Computed values

Calculations on In₃₁AsN₃₂ (space group Pm3̄m) with r2SCAN yield a calculated E_gap of 0.25 eV. Calculations on NaCo₂In₉ (space group P6/mmm) with r²SCAN+rVV10 yield a formation enthalpy of -0.06 eV atom⁻¹. Calculations on a Mo atom occupying a Ta lattice site in Ta₂W₂O₁₁ (space group R3̄m) with derived from HSE06, and from the study of a defect (r²SCAN+rVV10, against HSE06's band edges) yield an ionised-donor formation energy ΔEf at the CB minimum of 1.74 eV. In the lab, Ga2Te3 (defect zincblende, F-43m) shows a band gap of 1.35 eV. With G0W0@r²SCAN, we obtain for Ga₂Te₃ (space group Cc) a calculated QP gap at the G0W0 level of 1.46 eV. Calculations on SrGaP (space group P4/nmm) with r2SCAN yield a theoretical density of 3.83 g/cc, a formation energy with respect to competing phases of 150 meV/atom, a cohesive energy of 3.48 eV atom⁻¹ and an electronic density of states at the Fermi level N(EF) of 0.16 per eV per atom. Calculations on Pb₇MgSn₂₄Te₃₂ (space group R3m) with HSEsol yield a formation enthalpy of -0.33 eV atom⁻¹. With r2SCAN, we obtain for tetragonal Mn₃Ge (space group I4/mmm) a formation enthalpy of -0.16 eV atom⁻¹. Calculations on HoFeCo (space group Imma) with r2SCAN (remark: 4f moments left out) yield a net magnetic moment μ of 1.05 μB/atom. With r²SCAN+rVV10, we obtain for Rb₃PS₄ (space group Pnma) a bulk modulus B of 21 GPa. When CrSb2 (Pnnm) is measured, the density is 7.25 g/cm³ (loellingite, 80 K). Calculations on CrSb2 (space group Pnnm) with r2SCAN yield a theoretical density of 6.98 g/cc, a formation energy with respect to competing phases of 16 meV/atom, a cohesive energy of 2.94 eV atom⁻¹ and an electronic density of states at the Fermi level N(EF) of 0.24 per eV per atom. Calculations on Tb₂Ir₂Hg (space group C2/c) with PBEsol yield a V/N of 20.9 A^3/atom. Calculations on a neutral Ba vacancy in Ba2P2Se6 (space group P21/c) (Ba-rich) with r2SCAN yield an energy of formation of 7.84 eV. With r2SCAN, we obtain for a (111̄)-oriented BiInS₂ surface (space group P2₁/m) an E_surf of 0.19 J m-2. Calculations on interstitial N in Ag2CuPTe4 (space group I-4) with the study of a defect (r²SCAN+rVV10, against HSE06's band edges) yield a defect formation enthalpy at mid-gap EF under the growth conditions most favourable to the defect of 2.31 eV and an interstitial formation energy at mid-gap (elemental reference) of 1.28 eV. With r2SCAN, we obtain for AuScS₂ (space group R3̄m) a modulus of rigidity of 19 GPa and a tensile modulus of 51 GPa. Calculations on MgC₂ (space group P4₂/mnm) with r²SCAN+rVV10 yield a particle elongation (Gibbs–Wulff construction) of 1, a flatness of the Wulff polyhedron of 1.58, a Wulff area fraction of the main facet family of 49 %, an area-averaged γ of the equilibrium crystal shape (ECS) of 0.754 J m-2, an E_form (5 nm NP) of 0.398 eV atom⁻¹ and a particle sphericity from the Wulff construction of 0.84. Calculations on SmAsO4 (space group I41/a) with r2SCAN yield a formation enthalpy of -2.60 eV atom⁻¹. With r2SCAN, we obtain for GdPtZn₂ (space group Cmcm) a calculated E_gap of 0.00 eV. With DD-RSH-CAM with spin-orbit coupling, we obtain for Zn2SeS (space group I-42d) an offset of the lowest direct gap above the band gap calculated with DD-RSH-CAM of 0.00 eV. In the lab, Ca3Al2As4 (C2/c) shows a density of 3.71 g/cm³ (X-ray density, X-ray diffraction). With r²SCAN+rVV10, we obtain for Ca3Al2As4 (space group C2/c) a theoretical density of 3.66 g/cc, a formation energy with respect to competing phases of -24 meV/atom and a cohesive energy of 4.08 eV atom⁻¹. In experiments on Zr (P63/mmc), the volume is 23.28 Å³/atom (diffraction). With PBEsol, we obtain for alpha-Zr (space group P6₃/mmc) a V/N of 22.5 A^3/atom. With the study of adsorption in BEEF-vdW (on RPBE's structures), we obtain for a (100)-oriented Hf₅IrSb₂ surface (space group I4/mcm) a Bayesian error estimate σ for the adsorption energy of oxygen (BEEF-vdW) of 0.36 eV. With the study of doping limits (r²SCAN+rVV10, against HSE06's band edges), we obtain for P2Se3 (space group P21/c) an n-type Fermi-level limit below EC of 0.335 eV. With r2SCAN, we obtain for ErTi₄N₆ (space group Cmcm) (remark: 4f moments left out) a net magnetic moment μ of 0.00 μB/atom. Calculations on MgAl2SiN4 (space group Pc) with r2SCAN yield a formation enthalpy of -1.47 eV atom⁻¹. Calculations on BiScS₃ (space group Pnma) (against: InP) with G0W0@r²SCAN yield a calculated QP gap at the G0W0 level of 2.37 eV. With r2SCAN, we obtain for K₂₄Ag₇BiF₄₈ (space group P1̄) a theoretical density of 3.49 g/cc, a formation energy with respect to competing phases of 2 meV/atom and a cohesive energy of 3.47 eV atom⁻¹. With derived from the study of a defect (r²SCAN, against HSE06's band edges), and from the study of self-trapping (r²SCAN, with the carrier's self-interaction removed), we obtain for interstitial H in ν-DyBO₃ (space group P1̄) an energy cost of replacing a hole with a proton of -1.32 eV. With optB86b-vdW, we obtain for Mo₂ReS₆ (space group Cm) (ISPIN = 1) a formation enthalpy of -0.76 eV atom⁻¹. With r2SCAN, we obtain for Sc₅Hf₅Si₆ (space group Amm2) a bulk modulus B of 121 GPa. Calculations on Ti2NbO6 (space group Cmmm) with r2SCAN yield a net magnetic moment μ of 0.06 μB/atom. Calculations on PbBi₃O₇ (space group C222₁) with r2SCAN yield a V/N of 15.3 A^3/atom.